First-principles data

[DFT (LDA)] Al₉PtNi₂ (P4/mmm) (remark: doubtful: it includes the strain energy of another functional's geometry): energy of formation = -0.29 eV per atom
[DFT (LDA)] In₂Al₃BN₆ (Cm) (remark: doubtful): hole mass (harmonic mean over directions) = 0.672 m_e
[DFT-PBE] Cd2HgS3 (P3m1): density = 5.495 g/cm³, mean distance to the nearest neighbour = 2.569 Å, lattice constant a = 4.206 Å, lattice constant c = 10.29 Å, mean distance from the S site to its 4 nearest neighbours = 2.575 Å
[EAM (force field)] Al₂Cu (P3̄m1), biaxially strained by -1.2% in the (0001) plane: volume = 13.5 Å³ per atom [measured: unstrained Al2Cu (I4/mcm): volume = 14.96 Å³/atom (diffraction)]
[DFT-PBEsol] Li₂MnCoP₂ (P4̄m2), biaxially strained by +0.5% in the (001) plane: lowest optical phonon at the zone centre (negative if imaginary) = 235.6 cm⁻¹
[DFT-PBEsol] Ta₃W₂Pt₅ (P4/mmm), biaxially strained by -0.75% in the (001) plane: volume = 15.4 Å³ per atom
[PET-OMat-S (machine-learned potential)] SrFePt (Imma), [100] axis strained uniaxially by +1.2%: energy relative to the unstrained cell = 1.010 meV/atom, uniaxial stress, positive in tension = 1.294 GPa
[revPBE] Fe₂CoNiB₂ (Fmm2), biaxially strained by +1.5% in the (001) plane: net moment = 0.80 μB per atom
[PET-OMat-S (machine-learned potential)] MnNiF₄ (Cmmm): volume = 12.6 Å³ per atom
[MACE-MPA-0 (machine-learned potential)] K2PbSnCl6 (P4/mmm): energy of formation = -1.50 eV per atom
[MACE-MPA-0 (machine-learned potential)] ilmenite magnesium metastannate, pressure: 2.5 GPa: volume = 11.5 Å³ per atom
[DFT-PBEsol] nickel sulphide (P6₃/mmc): density of states within about 0.4 eV of the Fermi level = 0.998 states/eV per atom
[LAK] scandium orthoniobate (P4̄m2), pressure: 10 GPa: volume = 10.5 Å³ per atom
[PBE+D3(BJ)] zirconium(IV) selenide (P4₂/nmc): lattice constant a = 4.604 Å, lattice constant c = 6.629 Å, density = 5.890 g/cm³, mean distance to the nearest neighbour = 2.679 Å, shortest distance from Zr to another atom = 2.679 Å [measured: ZrSe2 (hexagonal, P-3m1): density = 5.48 g/cm³]
[DFT-PBEsol] NbSSe, 2D slab: density of states within about 0.2 eV of the Fermi level = 0.879 states/eV per atom, mean in-plane Young's modulus of the sheet = 92.96 N/m
[PET-MAD-S 1.6 (machine-learned potential)] HfZrH₄ (Fd3̄m): shear modulus (Hill average) = 25.46 GPa, Young's modulus (Hill average) = 70.66 GPa, highest zone-centre vibration of the computed cell = 1313 cm⁻¹, energy relative to the R-3m order = -0.132 meV/atom, Poisson's ratio (Hill average) = 0.387